Computed values

* Ti2CO [#141]: SevenNet-0 (machine-learned potential) shear modulus (Hill average) 109.3 GPa, Young's modulus (Hill average) 271.8 GPa, elastic constant C11 451.5 GPa, elastic constant C12 134.6 GPa, elastic constant C13 53.63 GPa, elastic constant C33 272.4 GPa
* CuAu-ordered copper gallium selenide: PBEsol volume 21.5 Å³ per atom [expt.: CuGaSe2 (I-42d): volume 21.76 Å³/atom (293 K, diffraction)]